With r²SCAN, we obtain for FeP6Pt [C2/m, #12] a cell volume per atom of 15.4 Å^3/atom.
Calculations on C2ScTa [I4_1/amd, #141] with r²SCAN yield a cell volume per atom of 11.6 Å^3/atom.
With r²SCAN, we obtain for NaPPt [P-6m2, #187] a cell volume per atom of 20.0 Å^3/atom.
Experimentally, Li7VN4 (P42/nmc) has a volume of 9.29 Å³/atom (diffraction). Calculations on Li7VN4 (lithium nitridovanadate) [P4_2/nmc, #137] with r²SCAN yield a cell volume per atom of 9.1 Å^3/atom.